Crystal & Symmetry & Case & Functional & Remark & Result & measured \\
\hline
NaCl-type BaPo & - & - & DFT-HSE06 & - & volume 46 Å³/atom & - \\
AlGaCo2 & #123 & - & DFT-r2SCAN & - & energy of the cheapest swap of two unlike atoms 0.04 eV & - \\
Ba4Mn3O10 & Cmce & - & r2SCAN+U & - & bulk modulus 111 GPa & - \\
W2Ta3 & #139 & (112) surface & DFT-PBEsol & - & surface energy 3.2 J/m2 & - \\
Ti4N & C2/m & (100) surface & DFT-r2SCAN & - & surface energy 2.5 J/m2 & - \\
KAlS2O8 & #164 & - & DFT-r2SCAN & - & volume 14 Å³/atom & KAlS2O8 (P321): volume 12.72 Å³/atom (diffraction) \\
sillenite-type Bi12SiO20 & - & point defect Pd_Si & the study of a defect (r2SCAN, against HSE06's band edges) & - & defect's formation energy in mid-gap, under the growth that favours it 1.80 eV & - \\
NiAs-type BaO & P63/mmc & - & a fit to the RPA's screening (on r2SCAN's bands) & - & inverse range of the screening 1.35 Å⁻¹ & - \\
V2Te2O9 & #43 & - & DFT-HSE06 & - & calculated least direct gap 3.59 eV; calculated band gap with spin-orbit coupling 3.58 eV & band gap 2.0 eV (single crystal, absorption edge) \\
Co16Si15As & #225 & - & DFT-r2SCAN & - & volume 11 Å³/atom & - \\
AlS & R3m & - & rev-vdW-DF2 & - & formation energy -1.0 eV/atom & - \\
Cu2GeSe2S & #9 & - & r2SCAN+rVV10 & - & volume 20 Å³/atom & - \\
Ni2Ca2H5 & #123 & - & DFT-r2SCAN & - & magnetic moment 0.0 μB/atom & - \\
Ti19O30 & #1 & - & DFT-r2SCAN & the magnetic order is undecided & magnetic moment 0.0 μB/atom & - \\
PdCsAs & #14 & - & DFT-r2SCAN & - & surface energy of the lowest termination of the easiest face 0.16 J/m² & - \\
SnInCo3S2 & #166 & - & DFT-HSE06 & - & calculated band gap 0.7 eV & - \\